compound & space group & case & functional & remark & result & measured \\
\hline
PbSrTa$_{2}$O$_{6}$ & P4/mmm & - & MACE-MPA-0 (machine-learned potential) & doubtful: the cell is unstable against strain in DFT & bulk modulus 179 GPa & - \\
B2 MgAg & - & -0.75% biaxial strain in the (111) plane & SevenNet-0 (machine-learned potential) & - & energy relative to the unstrained cell 0.680 meV/atom; mean in-plane stress, positive in tension -0.788 GPa & - \\
Ga$_{6}$NP$_{5}$ & C222 & +2.4% biaxial strain in the (001) plane & DFT-PBE & - & electron effective mass 0.08 m_e & - \\
Fe$_{9}$PtPd$_{2}$ & Cmmm & +5.4% shear strain between [100] and [010] & EAM (force field) & - & energy relative to the unstrained cell 1.980 meV/atom; shear stress 0.906 GPa & - \\
RuIr2Ni & P3m1 & - & MACE-MPA-0 (machine-learned potential) & - & elastic constant C44 119.0 GPa; Poisson's ratio (Hill average) 0.297; longitudinal speed of sound in a polycrystal 5.512 km/s; transverse speed of sound in a polycrystal 2.959 km/s; elastic Debye temperature 412.6 K & - \\
2H-germanium & - & -0.5% uniaxial strain along [11-20] & revPBE & - & lowest optical phonon at the zone centre (negative if imaginary) 50.58 cm⁻¹ & - \\
Au$_{2}$Ni$_{2}$Pd$_{2}$InGe & P3m1 & at 1.5 GPa & DFT-PBEsol & doubtful & density of states within about 0.4 eV of the Fermi level 0.772 states/eV per atom & - \\
tetragonal perovskite barium titanate & - & - & WC & - & volume 13 Å³/atom & volume 12.86 Å³/atom (diffraction) \\
Pb$_{2}$NbTiO$_{6}$ & P4mm & - & LAK & - & volume 13 Å³/atom & - \\
YScO3 & R-3 & - & DFT-r2SCAN & - & bulk modulus 165 GPa & - \\
hafnium ditelluride (HfTe$_{2}$) & Pa-3 & - & r²SCAN+D3(BJ) & - & elastic Debye temperature 213.0 K & - \\
clinoenstatite-type magnesium metagermanate & - & - & DFT-PBE & - & hole mass (harmonic mean over directions) 2.148 m_e & - \\
PdNi & P-3m1 & - & DFT-PBE & - & density of states within about 0.2 eV of the Fermi level 1.929 states/eV per atom; mean Fermi velocity 2.058 10⁵ m/s; spin polarisation near the Fermi level -74.33 %; largest spin moment on one atom 0.830 μB & - \\
Mg$_{2}$CdZn$_{3}$O$_{6}$ & R3 & - & DFT-r2SCAN & - & volume 12 Å³/atom & - \\
RuNiSi$_{4}$ & R-3m & at 2.5 GPa & DFT-PBEsol & - & density of states within about 0.2 eV of the Fermi level 0.345 states/eV per atom & - \\
SnWSe$_{4}$ & P2/m & at 3 GPa & rev-vdW-DF2 & - & volume 22 Å³/atom & - \\
HfSiC$_{2}$ & P3m1 & - & DFT-PBE & - & elastic constant C13 97.69 GPa; elastic constant C33 360.9 GPa; elastic constant C44 15.69 GPa; Poisson's ratio (Hill average) 0.361 & - \\
ordered PbS$_{0.6}$Te$_{0.4}$ & I-4m2 & - & DFT-HSE06 & - & calculated band gap 1.1 eV & - \\
TiZrN2 & P-6m2 & - & DFT-PBE & - & density of states within about 0.2 eV of the Fermi level 0.264 states/eV per atom; mean Fermi velocity 5.374 10⁵ m/s & - \\
YGa3Al4N8 & Cm & - & DFT-r2SCAN & - & hole mass (harmonic mean over directions) 3.138 m_e & - \\
TiPtAl$_{2}$ & Fm-3m & on the lattice of TiNiAl2 & DFT-PBE & - & elastic constant C12 158.5 GPa; elastic constant C44 106.3 GPa; largest spin moment on one atom 1.375 μB; Poisson's ratio (Hill average) 0.323; longitudinal speed of sound in a polycrystal 5.791 km/s; transverse speed of sound in a polycrystal 2.964 km/s & - \\
ordered Ge$_{0.5}$Sn$_{0.5}$Se$_{2}$ & - & two-dimensional (2D) nanosheet & WC & - & calculated band gap 0.2 eV & - \\
HfO & Fm-3m & - & DFT (LDA) & - & volume 11 Å³/atom & - \\
wurtzite AlN & P63mc & - & GW (G₀W₀@LDA) & - & calculated band gap 5.7 eV & band gap 6.2 eV (adamantine, 300 K) \\
AlBAs$_{2}$ & P-3m1 & - & SevenNet-0 (machine-learned potential) & doubtful: it includes the strain energy of another functional's geometry & formation energy 0.1 eV/atom & - \\
Cs$_{4}$CdPb$_{3}$Br$_{12}$ & Im-3m & - & DFT-r2SCAN & - & formation energy -1.6 eV/atom & - \\
ordered Hf$_{0.25}$Ti$_{0.75}$O$_{2}$ & Cm & - & GFN1-xTB (tight binding) & doubtful & electron effective mass 3.03 m_e & - \\
LaTi2BiO6 & R32 & -0.8% biaxial strain in the (0001) plane & SCAN & - & density of states within about 0.2 eV of the Fermi level 0.446 states/eV per atom & - \\
V$_{8}$Al$_{2}$C$_{3}$N$_{3}$ & P3m1 & - & PET-OMat-S (machine-learned potential) & - & formation energy -0.8 eV/atom & - \\
ZrTi$_{2}$VC$_{4}$ & Pmmm & -3.6% biaxial strain in the (001) plane, other dimensions held & GFN1-xTB (tight binding) & - & energy relative to the unstrained cell 55.99 meV/atom; mean in-plane stress, positive in tension -27.91 GPa & - \\
ordered Ge$_{1.5}$Si$_{1.5}$N$_{4}$ & Pm & - & PET-MAD-S 1.6 (machine-learned potential) & - & volume 11 Å³/atom & - \\
W4Pt3 & I4mm & - & r²SCAN+rVV10 & - & density of states within about 0.2 eV of the Fermi level 0.569 states/eV per atom & - \\